First-principles data

rutile SnO2 by TM => atomic volume 12.3 A^3/atom [lab value: volume 11.92 Å³/atom (diffraction)]
In2Ga3P3Se3 in Pmm2 by MACE-MPA-0 (machine-learned potential) => atomic volume 25.0 A^3/atom
rhombohedral Sr3Sb2O8 in R-3m by vdW-DF2 => atomic volume 17.2 A^3/atom
orthorhombic Ti2RuMoN2 in Imm2 by HISS => atomic volume 11.3 A^3/atom
Zr3N in P6322 by rev-vdW-DF2 => atomic volume 18.0 A^3/atom
orthorhombic Cs3H2F in Immm, under an applied pressure of 1.5 GPa by HSEsol+SOC => atomic volume 26.5 A^3/atom
tetragonal Na2ZnSiSe4 in I-4 by LDA => atomic volume 24.2 A^3/atom
cubic Cs2AgGaCl6 in Fm-3m by BEEF-vdW => atomic volume 29.4 A^3/atom